According to PBE, K2NiF4-type Ba₂SnO₄ ((001) biaxial strain, ε = -1.2%) has a lattice constant a of 4.160 Å, a cell length c of 13.52 Å, a density of 6.494 g/cm³, an average distance from each atom to its closest neighbor of 2.258 Å, a shortest bond length from Sn to its first coordination sphere of 2.080 Å and a maximum first-shell Sn–neighbour separation r_max of 2.099 Å. Measurements on Ba2SnO4 (I4/mmm) find a density of 6.4 g/cm³ (nanostructure, experimental, nanocrystalline powder, hydrostatic in toluene). Measurements on unstrained Ba2SnO4 (I4/mmm) find a = 4.143 Å (neutron powder diffraction).
At the PBEsol level, ordered Mg₀.₅Zn₀.₅O in R3m (8 GPa) shows a lattice constant a of 3.179 Å, a cell length c of 15.41 Å, a density of 4.495 g/cm³, an average distance from each atom to its closest neighbor of 1.934 Å, a shortest bond length from Mg to its first coordination sphere of 1.929 Å and a maximum first-shell Mg–neighbour separation r_max of 1.939 Å.
At the PBE level, Zr₂Ni₂ZnGe in Amm2 shows a lattice constant a of 8.201 Å, a b of 5.129 Å, a cell length c of 8.809 Å, a density of 7.849 g/cm³, an average distance from each atom to its closest neighbor of 2.608 Å and a shortest bond length from Zr to its first coordination sphere of 2.822 Å.
At the PBEsol level, TiAuCu2 in P4/mmm (-3% biaxial strain in the (001) plane) shows a lattice constant a of 3.050 Å, a cell length c of 5.961 Å, a density of 11.14 g/cm³, an average distance from each atom to its closest neighbor of 2.614 Å, a shortest bond length from Ti to its first coordination sphere of 2.607 Å and a maximum first-shell Ti–neighbour separation r_max of 3.050 Å.
According to PBEsol, Sr₂HfRuO₆ in I4/m has a lattice constant a of 5.616 Å, a cell length c of 8.038 Å, a density of 7.216 g/cm³ and an average distance from each atom to its closest neighbor of 2.110 Å.
According to PBE, MgCdSn₂O₆ in R3 ((0001) biaxial strain, ε = +3%) has a lattice constant a of 5.619 Å, a cell length c of 14.30 Å, a density of 5.988 g/cm³, an average distance from each atom to its closest neighbor of 2.127 Å, a shortest bond length from O to its first coordination sphere of 2.104 Å and a maximum first-shell O–neighbour separation r_max of 2.266 Å.
At the r2SCAN level, PdPtNi2Si4 in Pm (+4.5% uniaxial strain along [010]) shows a lattice constant a of 5.301 Å, a b of 3.597 Å, a cell length c of 5.731 Å, a density of 8.073 g/cm³, an average distance from each atom to its closest neighbor of 2.351 Å and a shortest bond length from Si to its first coordination sphere of 2.339 Å.
According to PBE, TaSbO₅ in I4mm (3 GPa) has a lattice constant a of 5.306 Å, a cell length c of 9.124 Å, a density of 4.949 g/cm³, an average distance from each atom to its closest neighbor of 1.894 Å, a shortest bond length from O to its first coordination sphere of 1.852 Å and a maximum first-shell O–neighbour separation r_max of 1.926 Å.
At the PBEsol level, ordered Ta₀.₂₅Nb₀.₇₅P in Pmm2 shows a lattice constant a of 3.314 Å, a b of 3.320 Å, a cell length c of 11.29 Å, a density of 7.801 g/cm³ and an average distance from each atom to its closest neighbor of 2.516 Å.
At the r2SCAN level, YLuAl2O6 in P-3m1 shows a lattice constant a of 3.414 Å, a cell length c of 11.44 Å, a density of 5.954 g/cm³, an average distance from each atom to its closest neighbor of 1.927 Å, a shortest bond length from Al to its first coordination sphere of 1.810 Å and a maximum first-shell Al–neighbour separation r_max of 1.971 Å.
At the PBEsol level, AgZn₂GaO₄ in P2/m shows a lattice constant a of 5.406 Å, a b of 2.958 Å, a cell length c of 6.244 Å, a density of 6.862 g/cm³, an average distance from each atom to its closest neighbor of 2.008 Å and a conventional unit-cell parameter β of 115.5 °.
According to PBEsol, ordered Sn₁.₅Ge₀.₅C in I4̄m2 (+1% [110] uniaxial strain) has a lattice constant a of 3.810 Å, a cell length c of 16.17 Å, a density of 6.408 g/cm³, an average distance from each atom to its closest neighbor of 2.289 Å, a shortest bond length from C to its first coordination sphere of 2.230 Å and a maximum first-shell C–neighbour separation r_max of 2.252 Å.
At the PBE level, ordered Ga₀.₈Al₀.₂P in Imm2 ((001) biaxial strain, ε = -1.2%) shows a lattice constant a of 3.848 Å, a b of 19.23 Å, a cell length c of 5.558 Å, a density of 3.720 g/cm³, an average distance from each atom to its closest neighbor of 2.371 Å and a shortest bond length from Al to its first coordination sphere of 2.369 Å.
At the PBEsol level, Ce₃ZrO₈ in C2/c ((010) biaxial strain, ε = +2.4%) shows a lattice constant a of 10.89 Å, a b of 10.58 Å, a cell length c of 5.473 Å, a density of 6.738 g/cm³, an average distance from each atom to its closest neighbor of 2.191 Å and a shortest bond length from O to its first coordination sphere of 2.077 Å.
According to PBE, HfRuSi in F4̄3m (16 GPa) has a lattice constant a of 5.865 Å, a density of 10.13 g/cm³, an average distance from each atom to its closest neighbor of 2.540 Å and an average Ru-site bond length (8 nearest neighbors) of 2.540 Å.
At the PBE level, a 2D slab of LaOBiS₂ shows a lattice constant a of 4.037 Å, an average distance from each atom to its closest neighbor of 2.528 Å, a vertical height h between the lowest and highest atoms of 11.20 Å, a shortest bond length from S to its first coordination sphere of 2.502 Å and a maximum first-shell S–neighbour separation r_max of 2.880 Å.
According to PBE, LuGaO₃ in P6₃/mmc has a lattice constant a of 3.481 Å, a cell length c of 11.80 Å, a density of 7.849 g/cm³, an average distance from each atom to its closest neighbor of 2.011 Å, a shortest bond length from O to its first coordination sphere of 1.931 Å and a maximum first-shell O–neighbour separation r_max of 2.010 Å. When LuGaO3 (phase not stated) is measured, the density is 8.8 g/cm³.
At the PBEsol level, ordered AgCl₀.₈Br₀.₂ in C2/m ((001) biaxial strain, ε = -3%) shows a lattice constant a of 12.47 Å, a b of 3.776 Å, a cell length c of 9.972 Å, a density of 6.202 g/cm³, an average distance from each atom to its closest neighbor of 2.692 Å and a shortest bond length from Br to its first coordination sphere of 2.781 Å.
According to PBEsol, α-Na₂MgPb has a lattice constant a of 5.084 Å, a cell length c of 10.06 Å, a density of 4.091 g/cm³ and an average distance from each atom to its closest neighbor of 3.126 Å. Experiment gives it a = 5.11 Å (single crystal, 293 K, single-crystal X-ray diffraction).
According to LDA, Ni3Cu3Sn2 in Pmm2 (+2.4% biaxial strain in the (001) plane) has a lattice constant a of 4.295 Å, a b of 5.421 Å, a cell length c of 4.427 Å, a density of 9.732 g/cm³, an average distance from each atom to its closest neighbor of 2.530 Å and a shortest bond length from Ni to its first coordination sphere of 2.539 Å.
At the PBEsol level, AgCuO4 in Amm2 (at 5 GPa) shows a lattice constant a of 4.162 Å, a b of 2.949 Å, a cell length c of 9.614 Å, a density of 6.626 g/cm³, an average distance from each atom to its closest neighbor of 1.965 Å and a shortest bond length from Ag to its first coordination sphere of 2.015 Å.
According to PBEsol, Zr₃Al₃C₅ in P6₃/mmc (+2% [0001] uniaxial strain) has a lattice constant a of 3.322 Å, a cell length c of 28.01 Å, a density of 5.144 g/cm³, an average distance from each atom to its closest neighbor of 2.145 Å, a shortest bond length from Zr to its first coordination sphere of 2.298 Å and a maximum first-shell Zr–neighbour separation r_max of 2.478 Å. In experiments on unstrained Zr3Al3C5 (P63/mmc), a = 3.347, c = 27.642 Å (powder, X-ray diffraction) and the density is 5.02 g/cm³ (ceramic).
At the PBE level, NiPtAsI in P3m1 (8 GPa) shows a lattice constant a of 3.846 Å, a cell length c of 5.710 Å, a density of 10.34 g/cm³, an average distance from each atom to its closest neighbor of 2.540 Å, a shortest bond length from I to its first coordination sphere of 2.602 Å and a maximum first-shell I–neighbour separation r_max of 2.602 Å.
According to PBEsol, YTaO₄ in P2₁ ((001) biaxial strain, ε = +0.8%) has a lattice constant a of 5.175 Å, a b of 5.221 Å, a cell length c of 5.303 Å, a density of 7.813 g/cm³, an average distance from each atom to its closest neighbor of 2.040 Å and a shortest bond length from Y to its first coordination sphere of 2.166 Å. When unstrained YTaO4 (phase not stated) is measured, the density is 7.5 g/cm³ (Nb-activated phosphor).
According to PBEsol, Fe₅Co₃Pt₂ in P4/mmm ((001) biaxial strain, ε = -3%) has a lattice constant a of 2.648 Å, a cell length c of 16.71 Å, a density of 11.99 g/cm³, an average distance from each atom to its closest neighbor of 2.480 Å, a shortest bond length from Fe to its first coordination sphere of 2.380 Å and a maximum first-shell Fe–neighbour separation r_max of 3.071 Å.
According to PBE+U, Li2Fe3NbO8 in Cc has a lattice constant a of 6.003 Å, a b of 10.38 Å, a cell length c of 9.740 Å and a conventional unit-cell parameter β of 90.00 °.
According to PBE, CsCl-type CoGa has a lattice constant a of 2.882 Å, a density of 8.929 g/cm³, an average distance from each atom to its closest neighbor of 2.495 Å, a shortest bond length from Ga to its first coordination sphere of 2.495 Å and a maximum first-shell Ga–neighbour separation r_max of 2.495 Å. Experiment gives it a = 2.878 Å (diffraction).
According to PBEsol, GaAl₆N₇ in R3m ((0001) biaxial strain, ε = +0.5%) has a lattice constant a of 3.123 Å, a cell length c of 53.18 Å, a density of 3.655 g/cm³, an average distance from each atom to its closest neighbor of 1.899 Å, a shortest bond length from N to its first coordination sphere of 1.887 Å and a maximum first-shell N–neighbour separation r_max of 1.955 Å.
According to PBEsol, TaSi₅Ge₆ in P4̄m2 has a lattice constant a of 3.907 Å, a cell length c of 17.14 Å, a density of 4.803 g/cm³, an average distance from each atom to its closest neighbor of 2.409 Å, a shortest bond length from Ge to its first coordination sphere of 2.395 Å and a maximum first-shell Ge–neighbour separation r_max of 2.535 Å.
At the PBE level, Ni₄AgAuSn₂ in P4/mmm ((001) biaxial strain, ε = -0.75%) shows a lattice constant a of 4.342 Å, a cell length c of 6.304 Å, a density of 10.86 g/cm³, an average distance from each atom to its closest neighbor of 2.681 Å, a shortest bond length from Ni to its first coordination sphere of 2.679 Å and a maximum first-shell Ni–neighbour separation r_max of 2.687 Å.
At the PBEsol level, Co2GeSi in P21 (+2% biaxial strain in the (001) plane) shows a lattice constant a of 4.564 Å, a b of 4.566 Å, a cell length c of 4.413 Å, a density of 7.894 g/cm³, an average distance from each atom to its closest neighbor of 2.323 Å and a shortest bond length from Si to its first coordination sphere of 2.289 Å.
According to PBE, Mg₂Hg₃Zn₃S₈ in P3m1 ((0001) biaxial strain, ε = -2%) has a lattice constant a of 3.952 Å, a cell length c of 26.95 Å, a density of 5.024 g/cm³, an average distance from each atom to its closest neighbor of 2.424 Å, a shortest bond length from Zn to its first coordination sphere of 2.344 Å and a maximum first-shell Zn–neighbour separation r_max of 2.408 Å.